formula & space group & case & method & remark & result & expt. \\
\hline
Mg2Zn3S5 & I-4m2 & - & r2SCAN & - & formation energy per atom -1.24 eV atom⁻¹ & - \\
Ru3Co2Al5 & R-3m & at p = 6 GPa & PBEsol & - & theoretical electronic band gap 0.00 eV & - \\
Cd2PbSiAs4 & I-42m & - & PBEsol & - & near-Fermi-level density of states (DOS, window half-width ≈ 0.2 eV) 0.200 states/eV per atom & - \\
ε-iron monosilicide & P2_13 & - & PBEsol & - & cell length a 4.406 angstrom; calculated density 6.518 g/cm^3; average nearest-neighbor distance 2.260 angstrom; minimum nearest-neighbour distance for Fe 2.260 angstrom & a = 4.483 Å, density 6.21 g/cm³ (cubic) \\
LaNa2BiS4 & P-1 & under uniaxial strain of -2% in the [001] direction & r2SCAN & - & electron effective mass m* 0.92 m₀ & - \\
Mg2AgGaSeO3 & Cm & - & PBEsol & - & lowest ω_opt(Γ) (< 0 if imaginary) 73.96 cm^-1 & - \\
CrCu2ZnN & P4/mmm & - & SevenNet-0 (machine-learned potential) & - & B_0 149 GPa & - \\
Nb2MoPt & P4/mmm & - & PBEsol & - & lowest ω_opt(Γ) (< 0 if imaginary) 115.7 cm^-1 & - \\
Bi3NbO7 & C2221 & - & LDA & doubtful: it includes the strain energy of another functional's geometry & formation energy per atom -2.12 eV atom⁻¹ & - \\
InAl2GaSb3As & Pm & -1% biaxial strain parallel to (001) & SG4 & - & cell volume per atom 28.2 A^3/atom & - \\
HfRh2P2 & P-3m1 & constrained to the HfCo2P2 lattice & r2SCAN & - & average nearest-neighbor distance 2.276 angstrom; average nearest-neighbor distance at the 4-coordinate Rh site 2.247 angstrom & - \\
Hf2Ti4PdSb & Pm & - & HSE06 & - & formation energy per atom -0.34 eV atom⁻¹ & - \\
WVSi4C6 & P3m1 & - & SevenNet-0 (machine-learned potential) & - & cell volume per atom 10.9 A^3/atom & - \\
TiCoCuAl & F-43m & - & PBEsol & - & formation energy per atom -0.43 eV atom⁻¹ & - \\
CsY2TlTe4 & P-6m2 & - & r2SCAN & - & electron effective mass m* 0.56 m₀ & - \\
NiCo6Ag & P4/mmm & - & HSE06 & doubtful: it includes the strain energy of another functional's geometry & formation energy per atom 0.08 eV atom⁻¹ & - \\
Ag2SiSe3 & Cc & - & r2SCAN & - & formation energy per atom -0.34 eV atom⁻¹ & - \\
KB3S5 & P1 & - & PBEsol & doubtful & orientationally averaged effective hole mass (harmonic average) 4.204 m₀ & - \\
KNaAl2Ge2 & P4mm & at p = 4 GPa & optB86b-vdW & - & cell volume per atom 21.4 A^3/atom & - \\
pyrite-type magnesium ditelluride & Pa-3 & - & PBEsol+SOC & - & electron effective mass m* 0.40 m₀ & - \\
In2Ga2P3Sb & Cm & +1.5% biaxial strain in the (010) plane & GFN1-xTB (tight binding) & - & cell volume per atom 25.7 A^3/atom & - \\
Mn2AgSnSe4 & I-42m & - & PBEsol & - & net magnetic moment μ 0.00 μ_B/atom & - \\
Al2TeSe & P3m1 & - & rev-vdW-DF2 & - & second-order elastic constant C33 31.01 GPa; second-order elastic constant C44 9.24 GPa; ν_VRH 0.242 & - \\
4H-zinc(II) sulfide & - & - & PBEsol & - & onset of the high-absorption region (α ≥ 10/μm) 3.632 eV; spectral reflectance at 589 nm 22.33 %; index of refraction n for 589 nm light 2.792; extinction coefficient at 589 nm 0.013; index of refraction n for 193 nm light 2.316; extinction coefficient at 193 nm 2.182 & ZnS (F-43m): refractive index 2.37 (at 589 nm) \\